1. Sc4HO2 (P-42m, #111): r²SCAN+rVV10 atomic volume 15.9 Å³ per atom
2. PbGa2O5 (P21/c, #14): HSE06 atomic volume 12.7 Å³ per atom
3. SrCa2PbSe3S (P4/mmm, #123): r²SCAN atomic volume 27.6 Å³ per atom
4. LiCa2AlSi2 (P21/m, #11): r²SCAN atomic volume 20.8 Å³ per atom
5. Y3BiTe2 (Immm, #71): r²SCAN+rVV10 atomic volume 29.7 Å³ per atom
6. MnSiP5 (P1, #1): PBEsol atomic volume 14.8 Å³ per atom
7. Nb6GaAs (Pm-3): r²SCAN+rVV10 atomic volume 16.9 Å³ per atom
8. Sc2CoRh (P4/mmm, #123): r²SCAN atomic volume 16.1 Å³ per atom
9. Zr6PtPb (Pm-3, #200): r²SCAN atomic volume 21.4 Å³ per atom
10. Ti2B2C (Cmcm, #63): r²SCAN atomic volume 8.8 Å³ per atom
11. Na7BiMg2HgTeO12 (C2, #5): r²SCAN atomic volume 12.0 Å³ per atom
12. V6AlAs (F4132, #210): r²SCAN atomic volume 13.4 Å³ per atom
13. HfMnCo4 (F-43m, #216): r²SCAN atomic volume 12.8 Å³ per atom
14. GaN (P6cc, #184): r²SCAN atomic volume 14.1 Å³ per atom; vs expt.: GaN (P63mc): volume 11.52 Å³/atom (diffraction)
15. Cu2Hg2AsI3 (P-4m2, #115): r²SCAN atomic volume 30.9 Å³ per atom
16. CuMgV2O7 (P2/c, #13): r²SCAN+U atomic volume 12.4 Å³ per atom
17. tetradymite-type Sb2Te2Se (R-3m, #166): r²SCAN+rVV10 atomic volume 31.2 Å³ per atom; vs expt.: volume 30.32 Å³/atom (302 K, diffraction)
18. KBeH3 (P63/mmc): r²SCAN atomic volume 10.6 Å³ per atom; vs expt.: KBeH3 (P21/c): volume 16.82 Å³/atom (diffraction)
19. Cs3AlO3 (C2/m, #12): r²SCAN atomic volume 22.8 Å³ per atom
20. Y3InBi4 (Pm-3m, #221): r²SCAN atomic volume 31.9 Å³ per atom
21. Y2BiO2 (Cmce, #64): r²SCAN+rVV10 atomic volume 20.0 Å³ per atom
22. Ca3SnI2 (P3112, #151): r²SCAN+rVV10 atomic volume 34.4 Å³ per atom
23. Ba2Te7O16 (P1): r²SCAN atomic volume 18.4 Å³ per atom
24. Li7Pb2 (P-3m1, #164): r²SCAN atomic volume 18.5 Å³ per atom; vs expt.: volume 18.66 Å³/atom (diffraction)